Computed values

| crystal | space group | system | experimental value | theory | remark | result |
|---|---|---|---|---|---|---|
| Cu$_{2}$O$_{3}$ | Pn-3m, No. 224 | - | - | TPSS | - | density of states within about 0.2 eV of the Fermi energy 0.864 states/eV per atom |
| HfTiV$_{2}$O$_{8}$ | C222, No. 21 | under biaxial strain of -1% in the (010) plane | - | PBEsol | - | atomic volume 12 A^3/atom |
| SrZrO$_{3}$ | Imma, No. 74 | - | SrZrO3 (Pnma): volume = 13.79 Å³/atom (diffraction) | PBE | - | atomic volume 14 A^3/atom |
| RbGa$_{3}$ | I-4m2, No. 119 | under biaxial strain of -1.2% in the (100) plane | - | HSE06@PBE | doubtful: the k-points may have missed a band edge, or a crossing of bands | calculated VBM–CBM gap 0.5 eV |
| MgZn2O3 | P-3m1 | - | MgZn2O3 (alloy, P63mc): band gap = 3.99 eV (film, optical transmission) | PBE | - | calculated VBM–CBM gap 1.7 eV |
| Rb3K3Ag2O2 | P-4m2 | - | - | AM05 | - | elastic modulus C$_{33}$ 36.41 GPa; elastic modulus C$_{44}$ 9.57 GPa |
| MgZrTiO$_{5}$ | Amm2, No. 38 | - | - | r2SCAN | doubtful | electron effective mass m* 2.93 m_0 |
| Ga$_{3}$As$_{2}$Sb | P2/m, No. 10 | - | - | PBEsol | - | density of states within about 0.4 eV of the Fermi energy 0.463 states/eV per atom |
| Ba$_{2}$SrZr$_{3}$O$_{9}$ | P4/mmm, No. 123 | - | - | PBE | without LO-TO splitting | highest phonon wavenumber at q = 0 (without LO–TO splitting) 740 cm⁻¹ |
| In$_{3}$SbTe$_{6}$ | R3m, No. 160 | in the unit cell of Bi$_{3}$SbTe$_{6}$ | - | r2SCAN+D3(BJ) | - | mean nearest-neighbour distance 2.986 Å; mean distance between the indium site and the 6 closest atoms 3.054 Å |
| AuNi$_{3}$Sn$_{4}$ | C2/m, No. 12 | - | - | MACE-MPA-0 (machine-learned potential) | - | B$_{0}$ 93 GPa |
| Ag5PS4Cl2 | Amm2 | - | - | HSE06@PBE | - | calculated smallest direct gap 2.907 eV |
| ZnAg$_{3}$ | Cmmm, No. 65 | - | - | LDA | - | lowest optical-branch frequency at the BZ center (negative for an imaginary mode) 39.00 cm⁻¹ |
| MoSn$_{2}$ | I4/mmm, No. 139 | - | - | PBEsol | - | theoretical density 9.658 g cm⁻³; mean nearest-neighbour distance 2.879 Å; length of lattice vector a 3.564 Å; unit-cell edge length c 9.026 Å; mean distance between the tin site and the 10 closest atoms 2.958 Å |
| Mg$_{2}$CdZnO$_{4}$ | P4mm, No. 99 | - | - | PBE | - | atomic volume 11 A^3/atom |
| TaMo3Se8 | Imm2 | +0.5% biaxial strain in the (010) plane | - | PBE+D3(BJ) | - | distance from tantalum to the furthest atom in its first coordination sphere 2.570 Å; lattice strain perpendicular to the (010) planes -0.209 % |
| CoNiGeSi | P21 | - | - | PET-OMat-S (machine-learned potential) | without LO-TO splitting | highest phonon wavenumber at q = 0 (without LO–TO splitting) 385 cm⁻¹ |
| Mn$_{6}$SnGeC$_{2}$ | P4/mmm, No. 123 | - | - | revPBE | doubtful: the average over energy may be far from the value at the Fermi level itself, and can even change the other way | density of states within about 0.2 eV of the Fermi energy 0.790 states/eV per atom; spin polarisation near the Fermi level -37.97 % |
| rock-salt NaH | - | - | formation enthalpy = -56.44 kJ/mol (powder, 298 K, calorimetry) | MACE-MPA-0 (machine-learned potential) | - | E$_{f}$ -0.3 eV per atom |
| In3Sn | Cmmm | +0.75% biaxial strain in the (010) plane | - | LDA | - | density of states within about 0.2 eV of the Fermi energy 0.440 states/eV per atom; mean Fermi speed 10.22 10⁵ m/s; energy relative to the unstrained structure 0.755 meV per atom; mean biaxial stress (tension positive) 0.675 GPa |
| CoCu$_{3}$ | C2/m, No. 12 | - | - | PBEsol | - | atomic volume 11 A^3/atom |
| Al$_{2}$PAs | P-4m2, No. 115 | under biaxial strain of +2.4% in the (001) plane | - | PBE | - | lattice strain perpendicular to the (001) planes -2.348 % |
| Ba2Bi2Se5 | P-3m1 | - | - | r2SCAN+rVV10 | - | harmonic mean of the directional hole effective masses 0.506 m_0 |
| Ru$_{4}$GeSi$_{3}$ | R3, No. 146 | under biaxial strain of +2% in the (0001) plane | - | LDA | doubtful: the gap is so narrow that the bands may be crossed or inverted | calculated VBM–CBM gap 0.1 eV |